{"formula": "orthorhombic MnFePtNi", "sg": "Cmmm, #65", "case": "under 1.5 GPa pressure", "xc": "DFT-LDA", "lattice constant a [Å]": 7.141, "lattice constant b [Å]": 10.05, "lattice constant c [Å]": 2.563, "density [g/cm³]": 13.17, "mean distance to the nearest neighbour [Å]": 2.353}
{"formula": "HfPd2NiSi4", "sg": "Pm", "xc": "r²SCAN", "volume [Å³/atom]": 15.0}
{"formula": "cubic baria", "sg": "Fm-3m, #225", "case": "lattice fixed to that of SrO", "xc": "HSE06@PBE", "calculated smallest direct gap [eV]": 2.548, "expt.": "unstrained BaO (NaCl type, Fm-3m): smallest direct gap = 3.98 eV (single crystal, 2 K, direct gap at X point)"}
{"formula": "Li2TaNbO6", "sg": "C2", "xc": "GGA-PBEsol", "lattice constant a [Å]": 5.040, "lattice constant b [Å]": 9.594, "lattice constant c [Å]": 5.045, "density [g/cm³]": 5.349, "mean distance to the nearest neighbour [Å]": 1.978}
{"formula": "B2 ruthenium monoaluminide", "sg": "Pm-3m, #221", "case": "under biaxial strain of -1% in the (111) plane", "xc": "GGA-PBEsol", "lattice constant a [Å]": 2.963, "density [g/cm³]": 8.179, "mean distance to the nearest neighbour [Å]": 2.556, "shortest distance from Ru to its first shell of neighbours [Å]": 2.556, "longest distance from Ru to its first shell of neighbours [Å]": 2.594, "strain normal to the (111) plane [%]": 0.676, "expt.": "unstrained RuAl (Pm-3m): a = 2.992 Å (quoted from Fleischer et al.); unstrained RuAl (B2, Pm-3m): density = 7.95 g/cm³"}
{"formula": "BaSrTi2O6", "sg": "Fm-3m", "case": "-1.2% biaxial strain in the (001) plane", "xc": "MACE-MPA-0 (machine-learned potential)", "energy relative to the unstrained cell [meV/atom]": 3.900, "mean in-plane stress, positive in tension [GPa]": -4.199}
{"formula": "WMoS2Se2", "sg": "P3m1", "case": "+1% biaxial strain in the (0001) plane", "xc": "HSE06@PBE", "calculated smallest direct gap [eV]": 1.992, "expt.": "WMoS2Se2 (alloy, P63/mmc): optical gap = 1.74 eV (nanostructure, UV-Vis absorbance)"}
{"formula": "tetragonal strontium magnesium molybdenum oxide", "sg": "I4/m, #87", "xc": "GGA-PBEsol", "volume [Å³/atom]": 12.2, "expt.": "Sr2MgMoO6 (P-1): volume = 12.29 Å³/atom (diffraction)"}